Simulation summary

Formula, Space group, System, Method, Remark, Mean atomic volume [Å^3/atom], measured
Zr2MnPt9, P4/mmm, -, GGA-PBEsol, -, 15.5, -
Cs2BaF4, I4/mmm, -, mBEEF, -, 27.8, -
BaGa2Se4, Cccm, -, r²SCAN, -, 29.4, -
Sc4PdPtAl2, Pmm2, -, r²SCAN, -, 19.5, -
CH3SiNO, Pnma, at 6 GPa, PBEsol+D3(BJ), -, 8.7, -
RbPbRhF6, F-43m, at 6 GPa, HSE, -, 13.7, -
Rb4CdCo3F12, P1, -, PBE+U, -, 16.7, -
Mn8CoNi3Al4, P-43m, -0.8% uniaxial strain along [110], GGA-PBEsol, doubtful, 11.5, -
cubic CaSiO3 perovskite, Pm-3m, -0.75% biaxial strain in the (001) plane, SevenNet-0 (machine-learned potential), -, 9.3, unstrained CaSiO3 (P-1): volume = 13.23 Å³/atom (diffraction)
ordered BaS0.2Se0.8, Immm, -, GGA-PBEsol, -, 34.6, -
Co4CuNiAl2, Cmmm, -, MACE-MPA-0 (machine-learned potential), -, 11.5, -
Hg2Cd4S3Se3, P3m1, -0.8% biaxial strain in the (0001) plane, GGA-PBEsol, -, 26.5, -